Computed values

DFT-r2SCAN run on cubic SrTiO₃ [Pm-3m], (100) face, terminated by half a layer of TiO₂ over SrO, from the bulk band edges finished: valence band maximum below the vacuum level = 5.83 eV [observed: SrTiO3 (cubic perovskite, Pm-3m): ionisation energy = 7.5 eV ((001) face, photoelectron spectroscopy)]